formula, space group, case, lab value, theory, remark, result
CaZn2Si2, Imm2, "neutral missing Si atom (v_{Si}) (4-fold site), 25-atom supercell, referenced to the pure elements", -, LDA, -, energy of formation 0.7 eV
Ga3AlO6, Cm, -, "Al0.5Ga1.5O3 (alloy, monoclinic beta, C2/m): band gap = 5.15 eV (film, XPS energy loss onset)", HSE06@PBE, -, computed E_gap 4.2 eV
Al3FeCo2Ni2, I4mm, -, -, PBEsol, -, volume 11 A^3/atom
NbSi2C3, P3m1, -, -, rSCAN, -, DOS near E_F (about ±0.4 eV) 0.283 states/eV per atom
Au3Mg2, P-3m1, "neutral missing Mg atom (v_{Mg}), supercell of 30 atoms, under magnesium-rich conditions", -, PBE, doubtful: it includes the strain energy of another functional's geometry, energy of formation 1.7 eV
gamma-TiCu, P4/nmm, "(001) surface plane, film thickness 5.8 Å", -, LDA, -, DOS near E_F (about ±0.2 eV) 2.261 states/eV per atom
Ge3N4, I-43d, "Ga substituting for Ge, 1 in 12", -, PBE, -, total spin moment per cell 0.999 μB; maximum atom-resolved spin moment 0.067 μB
HfGeO4, Cmmm, -, -, LDA, -, direction-averaged hole mass m_h (harmonic mean) 1.630 m_0; G_Hill 120.9 GPa; VRH Young's modulus 312.3 GPa; Poisson's ratio ν_H in the Hill approximation 0.292; polycrystalline longitudinal elastic wave velocity v_l 7.117 km/s
Ta4NbVN6, P3, -, -, SCAN, -, DOS near E_F (about ±0.4 eV) 0.163 states/eV per atom; energy relative to the composition-weighted average of Ta5VN6 and Nb5VN6 in their P-6 forms -0.339 meV/atom
W3Ge2Si4, C2/m, "(010) surface plane, film thickness 9.2 Å", -, PBE, doubtful: it includes the strain energy of another functional's geometry, surface energy per unit area 2.0 J m-2
NaLi2Bi3S6, C2/m, -, -, PBE, -, avg. distance from Na to its 6 NNs 2.868 angstrom; avg. distance from Li to its 6 NNs 2.794 angstrom
hcp Hf, P63/mmc, -, "band gap = 0 eV (hcp, a metal, no gap)", LDA, -, computed E_gap 0.0 eV
tetragonal WO3, P4/ncc, "(100) surface plane, film thickness 10.5 Å", -, PBEsol, -, surface energy per unit area 0.9 J m-2
NbTi3Si2Ge2, Pmmm, -, -, PET-OMat-S (machine-learned potential), -, G_Hill 40.72 GPa; VRH Young's modulus 110.3 GPa; Poisson's ratio ν_H in the Hill approximation 0.355
CsI3, Pnma, "(001) surface plane, film thickness 5.0 Å", -, PBE, -, ionisation energy 6.0 eV
geikielite (MgTiO3), -, "(0001) surface plane, film thickness 9.2 Å", "bulk MgTiO3 (geikielite, R-3): band gap = 3.7 eV", HSEsol, -, computed E_gap 5.3 eV